First-principles data

Calculations on Be1 Pb2 Sn1 Te4 (space group P2/m) with PET-MAD-S 1.6 (machine-learned potential) yield a compression modulus of 42 GPa.
Calculations on ordered InSb0.5P0.5 (space group P-4m2) with PET-OMAD-S (machine-learned potential) yield a Tr(κ_L)/3 at 300 K of 11.72 W/(m K), a lattice contribution to the thermal conductivity normal to the c axis at 300 K of 12.76 W/(m K), a lattice thermal conductivity in the c direction at 300 K of 9.642 W/(m K) and a Tr(κ_L)/3 at 300 K with zero isotopic mass variance of 11.76 W/(m K).
With PBEsol+D3(BJ), we obtain for SrZn2P2 (space group P-3m1) (at 12 GPa) a theoretical direct gap E_g,dir of 1.205 eV. Measurements on SrZn2P2 (P-3m1) at ambient pressure find a smallest direct gap of 1.89 eV (powder, diffuse reflectance).
With r2SCAN+SOC, we obtain for C4 Mo1 Nb1 Si2 (space group P3m1) (P = 4 GPa) a mean atomic volume of 11.8 Å^3/atom.
With HSE06, we obtain for ordered K0.5Li0.5O (space group P63/mmc) a theoretical direct gap E_g,dir of 3.377 eV.
Calculations on Au1 Cl3 Rb4 (space group Pm-3m) (lattice parameters set to K4AuCl3 values) with PBEsol0 yield a theoretical direct gap E_g,dir of 4.879 eV.
With PBEsol, we obtain for In1 Zn1 Zr1 (space group P63/mmc) (remark: without LO-TO splitting) a highest-frequency Γ mode without LO–TO splitting of 199 1/cm.
Calculations on ordered Zr0.25Ti0.75S2 (space group R-3m) (P = 1.5 GPa) with TM yield a mean atomic volume of 19.5 Å^3/atom.
Calculations on As4 Au2 Ba3 Zn2 (space group P-3m1) (uniaxially strained by +3% along [1-100]) with PBEsol yield an elastic strain energy of 6.120 meV per atom and a uniaxial normal stress (compression negative) of 2.640 GPa.
Calculations on ZnTa2O6 (space group C2/m) with HSE06 yield a theoretical direct gap E_g,dir of 5.730 eV. In experiments on ZnTa2O6 (Pbcn), the band gap is 4.36 eV.
With SevenNet-l3i5 (machine-learned potential), we obtain for Ag1 Ca2 Se4 Y1 (space group P2/m) a formation enthalpy of -1.58 eV/atom.
Calculations on ordered CdSnSe0.5Te1.5 (space group R3m) with r2SCAN yield a theoretical band gap of 0.00 eV.
With LDA, we obtain for Zr3Ti6CN2 (space group C2/m) (+2.4% biaxial strain in the (001) plane) a mean density of states in a window of roughly ±0.4 eV centred on E_F of 0.737 states/eV per atom, an elastic strain energy of 13.91 meV per atom and a half-trace of the in-plane stress tensor (compression negative) of 6.379 GPa.
With HISS, we obtain for P1 Ti2 (space group P-62m) a mean density of states in a window of roughly ±0.2 eV centred on E_F of 0.585 states/eV per atom.
With r2SCAN, we obtain for Pt1 Ru1 (space group I41/amd) a phonon-induced electrical resistivity parallel to the basal plane at 300 K of 8.967 uOhm cm, a phonon-limited resistivity along the c axis at 300 K of 18.74 uOhm cm, an electron-phonon coupling strength λ of 0.427 and an electronic mean free path ℓ at 300 K of 5.760 nm.
Calculations on Au2 Mo1 Ta1 (space group Cmmm) with AM05 yield a mean density of states in a window of roughly ±0.2 eV centred on E_F of 0.913 states/eV per atom and an average Fermi velocity of 4.096 10⁵ m/s.